First-principles data

At the EAM (force field) level, hexagonal close-packed Al (uniaxially strained by +0.8% along [0001]) (remark: without LO-TO splitting) shows a highest optical phonon frequency at Γ of 284 cm-1.
At the DFT (r2SCAN) level, Ni₃W (Pm-3m) (remark: without LO-TO splitting) shows a highest optical phonon frequency at Γ of 237 cm-1.
At the hybrid DFT (HSE06) level, ScLiSTe (P3m1) (remark: without LO-TO splitting) shows a highest optical phonon frequency at Γ of 392 cm-1.
At the hybrid DFT (HSE06) level, In₃AgLa₂ (P3m1) (remark: without LO-TO splitting) shows a highest optical phonon frequency at Γ of 157 cm-1.
At the hybrid DFT (HSE06) level, Ga₃InP₂As₂ (R3m) (+1.12% shear deformation between [0001] and [1-100]) (remark: without LO-TO splitting) shows a highest optical phonon frequency at Γ of 368 cm-1.
According to hybrid DFT (HSE06), trigonal BaSi₂ (P-3m1) (uniaxially strained by -1.2% along [0001]) (remark: without LO-TO splitting) has a highest optical phonon frequency at Γ of 410 cm-1. In experiments on BaSi2 (orthorhombic, Pnma), the highest zone-centre phonon is 486 cm⁻¹ (film, Raman microscopy).
At the r2SCAN+D3(BJ)-ATM level, Bi₂MgO₆ (P-31m) (remark: without LO-TO splitting) shows a highest optical phonon frequency at Γ of 577 cm-1.
According to SevenNet-l3i5 (machine-learned potential), Zn₃HgMg₂Se₆ (P3m1) (remark: without LO-TO splitting) has a highest optical phonon frequency at Γ of 296 cm-1.
According to PET-OMAD-S (machine-learned potential), Ba2Al3Si (P-6m2) (remark: without LO-TO splitting) has a highest optical phonon frequency at Γ of 354 cm-1.
At the Stillinger-Weber (force field) level, Hg₄SSeTe₂ (I-42m) (remark: without LO-TO splitting) shows a highest optical phonon frequency at Γ of 324 cm-1.
At the DFT (r2SCAN) level, PdY (Cmcm) (remark: without LO-TO splitting) shows a highest optical phonon frequency at Γ of 169 cm-1.
At the DFT (r2SCAN) level, Pb₃S₂Se (C2/c) ((001) biaxial strain, ε = -2.4%) (remark: without LO-TO splitting) shows a highest optical phonon frequency at Γ of 216 cm-1.
At the SevenNet-l3i5 (machine-learned potential) level, TaGaF6 (Fm-3m) (remark: without LO-TO splitting) shows a highest optical phonon frequency at Γ of 667 cm-1.
At the r2SCAN+D3(BJ) level, Sn3S2Se4 (Cm) (+0.5% biaxial strain in the (001) plane) (remark: without LO-TO splitting) shows a highest optical phonon frequency at Γ of 307 cm-1.
At the DFT (r2SCAN) level, ScAgGa (P-6m2) (remark: without LO-TO splitting) shows a highest optical phonon frequency at Γ of 211 cm-1.
At the DFT (r2SCAN) level, NiLa₂Sb (Amm2) (remark: without LO-TO splitting) shows a highest optical phonon frequency at Γ of 157 cm-1.
At the SevenNet-l3i5 (machine-learned potential) level, Mn2AlGe (I4mm) (+2% uniaxial strain along [110], other dimensions held) (remark: without LO-TO splitting) shows a highest optical phonon frequency at Γ of 397 cm-1.
According to DFT-PBEsol, ScKSe₂ (R-3m) (lattice fixed to that of KScS₂) (remark: without LO-TO splitting) has a highest optical phonon frequency at Γ of 310 cm-1.
At the DFT (r2SCAN) level, PbCs₂Cl₄Br₂ (I4/mmm) (remark: without LO-TO splitting) shows a highest optical phonon frequency at Γ of 246 cm-1.
According to PET-OMat-S (machine-learned potential), Ti₈Mo (I4/mmm) (remark: without LO-TO splitting) has a highest optical phonon frequency at Γ of 236 cm-1.
According to hybrid DFT (HSE06), AlCdCuS₃ (Cm) ((001) biaxial strain, ε = +2%) (remark: without LO-TO splitting) has a highest optical phonon frequency at Γ of 469 cm-1.
At the hybrid DFT (HSE06) level, Cu₇Co (Fm-3m) (remark: not the ground state; doubtful; without LO-TO splitting) shows a highest optical phonon frequency at Γ of 247 cm-1.
According to rVV10, ZrHf₂SSe₅ (Cm) (remark: without LO-TO splitting) has a highest optical phonon frequency at Γ of 278 cm-1.
At the DFT (r2SCAN) level, Hg₅Cd₃S₆Se₂ (P3m1) (remark: without LO-TO splitting) shows a highest optical phonon frequency at Γ of 286 cm-1.
According to vdW-DF-cx, MgC₂ (P4₂/mnm) (remark: without LO-TO splitting) has a highest optical phonon frequency at Γ of 1912 cm-1.
According to DFT-PBEsol, OsNbAs (F-43m) (remark: without LO-TO splitting) has a highest optical phonon frequency at Γ of 216 cm-1.
At the HISS level, WV₄Zr (F-43m) (at 3 GPa) (remark: without LO-TO splitting) shows a highest optical phonon frequency at Γ of 313 cm-1.
According to DFT (r2SCAN), Ti2SiC (P4/mmm) (+0.5% uniaxial strain along [100]) (remark: without LO-TO splitting) has a highest optical phonon frequency at Γ of 540 cm-1.
According to hybrid DFT (HSE06), Mo₅Ti₂Ta (I4/mmm) (remark: without LO-TO splitting) has a highest optical phonon frequency at Γ of 302 cm-1.
At the DFT-PBEsol level, K₄H₂ClBr (P2/m) (at 6 GPa) (remark: without LO-TO splitting) shows a highest optical phonon frequency at Γ of 829 cm-1.
At the DFT-PBEsol level, MgZn2S3 (P31m) (remark: without LO-TO splitting) shows a highest optical phonon frequency at Γ of 370 cm-1.
At the DFT-PBEsol level, Ni₂PdGe₄ (R-3m) ((0001) biaxial strain, ε = +4.5%) (remark: without LO-TO splitting) shows a highest optical phonon frequency at Γ of 270 cm-1.